DFT results

Compound, Space group, System, Functional, Remark, Calculated E_gap [eV], experiment
tetragonal strontium nickel ruthenium germanide (SrNiRuGe2), I-4m2, +1.6% biaxial strain in the (100) plane, HSE, -, 0.00, -
tetragonal lanthanum molybdenum oxide (La2MoO6), I-42m, -, evGW0@r2SCAN, -, 5.99, "band gap 3.65 eV (powder, absorption edge from reflection spectrum)"
rhombohedral CGa4F6O, R3m, at 1 GPa, DD-r2SCANH+SOC, -, 5.89, -
trigonal MgGeZnSe3, P3m1, on the lattice of MgSnZnSe3, DFT-LDA, doubtful: the gap is so narrow that the bands may be crossed or inverted, 0.06, -
2H-VS2, -, +2.4% shear strain between [1-100] and [0001], r2SCAN+rVV10, -, 0.00, -
triclinic C2H8Cl2N4O2Zn, P-1, -, GGA-PBEsol, -, 4.69, -
trigonal InSiO3, P-31m, -1% uniaxial strain along [1-100], evGW0@r2SCAN, -, 4.41, -
V3S2Se4, P3m1, on the lattice of Mo3S2Se4, HSE06+D3(BJ), -, 0.00, -
orthorhombic Pb2HgSSe2, Cmc21, -, SCAN, -, 0.88, -
tetragonal Ti2Cu3 intermetallic, I4/mmm, +0.75% shear strain between [001] and [100], HSE, -, 0.00, -
trigonal yttrium scandium gallium nitride (YSc4GaN6), P3m1, -, HSE, -, 1.24, -
dry ice (CO2), -, at 8 GPa, r2SCAN+D4, -, 7.96, -